Simulation summary

We ran PBEsol on ZnMgTe2 (P3m1) ((0001)-plane biaxial strain: +1.2%) and found that its lattice constant a is 4.448 Å, its lattice constant c is 21.72 Å, its density is 4.618 g/cm³, its mean distance to the nearest neighbour is 2.688 Å, its shortest distance from Mg to its first shell of neighbours is 2.753 Å and its longest distance from Mg to its first shell of neighbours is 2.796 Å.

We ran rSCAN on YIn2N3 (P-3m1) (remark: doubtful) and found that its hole mass (harmonic mean over directions) is 0.661 m_e.

We ran r²SCAN on Si5C7 (Cm) (+1% biaxial strain in the (010) plane) and found that its lattice constant a is 12.82 Å, its lattice constant b is 2.768 Å, its lattice constant c is 7.357 Å, its density is 2.902 g/cm³, its mean distance to the nearest neighbour is 1.713 Å and its shortest distance from Si to its first shell of neighbours is 1.784 Å.

Measurements on CuBa2Tl2O6 (Cmce) find a volume of 15.87 Å³/atom (diffraction). When Tl-2201 (CuBa2Tl2O6) (I4/mmm) is calculated with PET-OMAD-S (machine-learned potential), the volume is 15.6 Å³/atom.